Simulation summary

| Compound | Symmetry | System | Functional | Remark | Highest phonon wavenumber at q = 0 (without LO–TO splitting) [cm-1] | measured |
|---|---|---|---|---|---|---|
| hexagonal NiTe | - | (0001) plane strained biaxially by -1% | DFT (PBEsol) | without LO-TO splitting | 207 | - |
| SnSSe | P63mc | on the lattice of WSSe | PBE+D3(BJ) | without LO-TO splitting | 277 | - |
| CoPtNi2 | P4mm | - | MACE-MPA-0 (machine-learned potential) | without LO-TO splitting | 234 | - |
| AlBN2 | P-6m2 | at 2 GPa | MACE-MPA-0+D3(BJ) (machine-learned potential) | without LO-TO splitting | 1256 | - |
| In4PO4Cl | C2/m | - | SevenNet-l3i5 (machine-learned potential) | without LO-TO splitting | 546 | - |
| Ga2Al2PAs3 | P-4m2 | (001) plane strained biaxially by +0.5% | DFT (PBEsol) | without LO-TO splitting | 414 | - |
| L10 NiCu | - | - | PET-OMAD-S (machine-learned potential) | without LO-TO splitting | 287 | - |
| LuSiGeNbO8 | I-4m2 | under an applied pressure of 2 GPa | DFT (PBE) | without LO-TO splitting | 1013 | - |
| orthorhombic perovskite BaTiO3 | - | - | DFT (PBEsol) | without LO-TO splitting | 520 | highest zone-centre phonon = 532 cm⁻¹ (Raman scattering) |
| WTe2 | - | nanosheet | DFT-LDA | without LO-TO splitting | 245 | - |
| MgZnO2 | R-3m | - | rigid-ion Morse (force field) | without LO-TO splitting | 708 | - |
| BaSrHf2O6 | P4/mmm | - | DFT (PBEsol) | without LO-TO splitting | 783 | - |
| ordered KCl0.5Br0.5 | P4/mmm | under an applied pressure of 4.5 GPa | DFT (PBE) | without LO-TO splitting | 192 | - |
| MoIrSi | F-43m | - | r2SCAN meta-GGA | without LO-TO splitting | 291 | - |
| HgPbS2 | P4/mmm | - | DFT (PBEsol) | without LO-TO splitting | 195 | - |
| GeSi7 | P-43m | -2% uniaxial strain along [111] | MACE-MPA-0 (machine-learned potential) | without LO-TO splitting | 422 | - |